vasilite (Pd16S7): calculated and measured properties

Superconducting temperature
- calculated, r²SCAN, by Allen and Dynes formula: 2.1 K
- calculated, r²SCAN, by McMillan's formula: 2 K
- calculated, r²SCAN: 1.7 K
- calculated, anisotropic Eliashberg theory in r²SCAN: 1.6 K
- calculated, isotropic Eliashberg theory in r²SCAN: 1.5 K
- measured: 1.63 K (cubic, nominal Pd2.2S)

Band gap
- calculated, r²SCAN: 0.00 eV
- calculated, GGA-PBEsol: 0.00 eV
- measured: 0 eV (cubic, a metal, no gap)

Volume
- calculated, GGA-PBEsol: 15.27 Å³/atom
- calculated, r²SCAN: 15.78 Å³/atom
- calculated, the learned potential PET-MAD, at its own relaxed structure and not DFT's: 16.14 Å³/atom
- measured: 15.48 Å³/atom (diffraction)